Simulation summary

We ran PBEsol on Cd2La4Sr [I4/mmm] and found that its logarithmically averaged phonon energy ħω_log is 6.2 meV, its defect-free London length λ_L is 89 nm, its superconducting coherence length in the clean limit is 35 nm, its Fermi-surface variation of the superconducting energy gap Δ is 48 % and its λ × mean-squared phonon energy is 59 meV².
When Tc4Fe2GeSb [R-3m] is calculated with r2SCAN, the net transport spin polarization along the majority-spin direction is 0.0 %, the ω_p,min over all directions is 3.29 eV, the max. eigenvalue of the ω_p tensor is 3.77 eV, the ρλ product is 13.5 10⁻¹⁶ Ω m², the ρλ along the best axis is 12.6 10⁻¹⁶ Ω m² and the ρλ figure of merit along the least favorable axis is 15.8 10⁻¹⁶ Ω m².
When KNaTlPO4 [P21/m] is calculated with HSE06, the calculated electronic band gap is 5.04 eV.
We ran G₀W₀@r2SCAN (with r2SCAN's spin-orbit coupling added) on Ga2SrAsH2 [P1] and found that its calculated minimum direct band gap (G0W0+SOC) is 1.39 eV and its calculated offset of the smallest direct gap above the band gap in G0W0 with SOC is 0.00 eV.
When UBaO2Br6 [P-1] is calculated with r2SCAN, the volume is 33.2 Å3/atom.
We ran r2SCAN+rVV10 on NaLaAu2Sb2 [P-3m1] and found that its ρ is 8.72 g/cm^3, its energy of cohesion is 3.88 eV/atom and its electronic DOS g(E_F) is 0.079 per eV per atom.
We ran r2SCAN+rVV10, averaged at 300 K on LaKSiSe4 [P21] and found that its direction-averaged hole mass is 0.70 m_e.
Experiment gives BiI3 (rhombohedral R-3) an optical gap of 1.67 eV (single crystal). We ran HSE06 on BiI3 [Cmcm] and found that its calculated electronic band gap is 2.60 eV.
We ran r2SCAN on Hg5Mg6 [Ibam] and found that its total magnetic moment per atom is 0.00 μB/atom.
When NbOF3 [Imm2] is calculated with r2SCAN+rVV10, the total magnetic moment per atom is 0.00 μB/atom.
When CoW2P3 [R-3m] is calculated with r2SCAN, the ρ is 10.49 g/cm^3, the energy of cohesion is 5.42 eV/atom and the electronic DOS g(E_F) is 0.436 per eV per atom.
We ran HSE06 on antiperovskite SnSr3O and found that its calculated electronic band gap is 0.18 eV.
As measured, SnRh (P213) has a volume of 16.92 Å³/atom (diffraction). When SnRh [P-62m] is calculated with r2SCAN, the volume is 19.5 Å3/atom.
When CrRb2O4 [Pnma] is calculated with DD-r2SCANH with spin-orbit coupling, the DD-r²SCANH direct–fundamental gap difference E_g,dir − E_g is 0.00 eV.
When MoTi [Fd-3m] is calculated with PBE, the calculated electronic band gap is 0.00 eV.
In the lab, ZnCl2 (Pna21) shows a density of 2.98 g/cm³ (δ, calculated from lattice parameters). In the lab, ZnCl2 (phase not stated) shows a cohesive energy of 789.14 kJ/mol (atomisation enthalpy at 298 K). When ZnCl2 [Pna21] is calculated with r2SCAN+rVV10, the ρ is 3.12 g/cm^3, the decomposition energy (negative if stable) is -736 meV atom⁻¹ and the energy of cohesion is 2.86 eV/atom.